crystal & symmetry & functional & calculated smallest direct band-gap energy Eg,dir [eV] & measured \\
\hline
orthorhombic CaCl4In2 & Pbam & DFT-HSE06 & 2.98 & - \\
spinel Al2MgS4 & - & DFT-HSE06 & 3.53 & Al2MgS4 (Pnma): optical gap 4.33 eV (at 13 K, by optical absorption, on a single crystal) \\